With DFT (r2SCAN), we obtain for FeCoPt2 [P4/mmm] a net magnetic moment μ of 1.50 Bohr magnetons per atom.
With hybrid DFT (HSE06), we obtain for marcasite-type RuSb2 [Pnnm] a calculated electronic band gap of 0.49 eV. As measured, it has a band gap of 0.29 eV (marcasite, single crystal, electrical resistivity).
Calculations on TiSnO3 [I4/m] with DFT (r2SCAN) yield a formation energy from the elements of -2.51 eV per atom.
With r2SCAN+rVV10, we obtain for the (102) facet of CaAl2O4 (calcium monoaluminate) [P21/m] a specific surface energy of 1.49 J m⁻².
Calculations on stannite CuZn2GaS4 with hybrid DFT (HSE06) yield a calculated electronic band gap of 2.68 eV.
Calculations on K3TeCl [P21/m] with r2SCAN+rVV10 yield an incompressibility of 14 GPa.
Calculations on Sc2B [R-3m] with DFT (r2SCAN) yield a theoretical density of 2.80 g/cm³, an energy of cohesion of 4.85 eV per atom and a Fermi-level density of states of 0.559 per eV per atom.
With DFT (r2SCAN), we obtain for Hf4Mn2In5 [P2/m] a theoretical density of 10.24 g/cm³, an energy relative to the most stable decomposition products of 30 meV/atom, an energy of cohesion of 4.20 eV per atom and a Fermi-level density of states of 0.48 per eV per atom.
Calculations on CdIn4Sb4Se [R3m] with the study of doping limits (r2SCAN+rVV10, against HSE06's band edges) yield an n-type doping limit below the CBM of -0.36 eV and a lowest Fermi level attainable by p-type doping, referenced to the VBM of -0.18 eV.
With DFT (r2SCAN), we obtain for Ca2AlTiO5 [Ima2] a volume per atom of 12.2 A^3/atom.
With HSEsol, we obtain for Cu16OsMo7O32 [P1] a theoretical density of 5.41 g/cm³ and an energy relative to the most stable decomposition products of 74 meV/atom.
Calculations on CaMg7Zn24O32 [P1] with r2SCANh yield a net magnetic moment μ of 0.00 Bohr magnetons per atom.
With G0W0 from r2SCAN (with r2SCAN's spin-orbit coupling added), we obtain for ZnBeGe2N4 [I-4] a calculated lowest direct G₀W₀ quasiparticle gap including SOC of 4.08 eV and a calculated direct QP gap minus fundamental QP gap (G_0W_0, SOC included) of 0.00 eV.
Calculations on the (10-1) surface of BaWN3 [P21/c] with DFT (r2SCAN) yield a specific surface energy of 0.88 J m⁻².
With DFT (r2SCAN), we obtain for the (102) facet of TbFe2GeN [Cmcm] a specific surface energy of 1.41 J m⁻².
With DFT (PBEsol), we obtain for rock-salt hafnium mononitride (compare: structure) a volume calculated with the PBEsol functional of 11.40 A^3/atom and an E_f (PBEsol) of -1.875 eV per atom. Experiment gives HfN (Fm-3m) a volume of 11.53 Å³/atom (diffraction) and a formation enthalpy of -369 kJ/mol (cubic, 298 K).
With r2SCAN+rVV10, we obtain for Ho2RhCu [P21/m] an a-axis plasma frequency of 3.48 eV, a plasma energy along the b direction of 4.82 eV, an ωp,c of 4.26 eV and an intraband plasma frequency maximised over crystal directions of 4.82 eV.
With harmonic phonons (r2SCAN+U, with PBEsol+U's Born charges), we obtain for Ba7CaNb4V4O24 [Cm] (element: Ca) an RMS displacement of Ca along one axis at 0 K (r2SCAN+U) of 0.0856 angstrom and an RMS displacement of Ca along one axis at 298 K (r2SCAN+U) of 0.254 angstrom.
Calculations on the (100) facet of InPS4 [I-4] with the study of adsorption in HSE06 (starting from r2SCAN+rVV10's structures) yield a HSE06 adsorption energy of CO of -0.20 eV.
With a fit to the RPA's screening (on r2SCAN's bands), we obtain for PbCd6O8 [Fm-3m] a screening wave vector of 1.38 Å⁻¹.
With hybrid DFT (HSE06), we obtain for Sr3CaHf4O12 [P4/mmm] a net magnetic moment μ of 0.00 Bohr magnetons per atom.
With DFT (r2SCAN), we obtain for Al15Ge16WO48 [P312] a formation energy from the elements of -2.38 eV per atom.
Calculations on SmHf2Rh3 [P4/mmm] with DFT (PBEsol) (remark: 4f moments left out) yield a net magnetic moment μ of 0.00 Bohr magnetons per atom.
With r2SCAN+rVV10, we obtain for MgRh2Sb [Fm-3m] a largest local moment of 0.39 μB, a magnetization of 0.15 T, an unsigned degree of spin polarisation at EF of 0.00 % and an energy change from FM to the most stable non-FM ordering of 11.1 meV per magnetic atom.
With DFT (r2SCAN), we obtain for MnIn31O32 [I4mm] (remark: the magnetic order is undecided) a net magnetic moment μ of 0.06 Bohr magnetons per atom.
Calculations on Mg24ZnNi7O32 [Pm-3m] with r2SCAN+U yield a net magnetic moment μ of 0.03 Bohr magnetons per atom.
Calculations on titanium substituting for magnesium in wolframite-type magnesium molybdate with the study of a defect in HSE06 (with r2SCAN's lattice and size correction) yield a donor ionisation energy EC − ED calculated with HSE06 of 0.48 eV and a deepest defect energy level above the VBM or below the CBM, whichever is closer (DFT-HSE06) of 1.13 eV.
Calculations on MgGeP2 (magnesium germanium diphosphide) [I-42d] with r2SCAN+rVV10 yield a volume per atom of 21.9 A^3/atom.
With DD-RSH-CAM with spin-orbit coupling, we obtain for AgAlSiTe4 [I-4] a calculated electronic band gap of 1.64 eV.
With r2SCAN+U, we obtain for Mn3WO6 [R-3] (elements: metals) a lowest antisite pair formation energy of 1.98 eV.
Calculations on BiInTe2 [R-3m] with HSE06 with spin-orbit coupling yield a HSE06 band gap including spin–orbit coupling of 0.13 eV and an E_inv (HSE06, negative for inverted bands) of 0.58 eV.
Calculations on the (10-10) facet of La7Ni3 [P63mc] with BEEF-vdW, on RPBE's structures yield an E_ads(H) from BEEF-vdW of -0.76 eV, an E_ads of CO (BEEF-vdW) of -2.67 eV and a hydrogen adsorption energy minus CO adsorption energy calculated with the BEEF-vdW functional of 1.90 eV.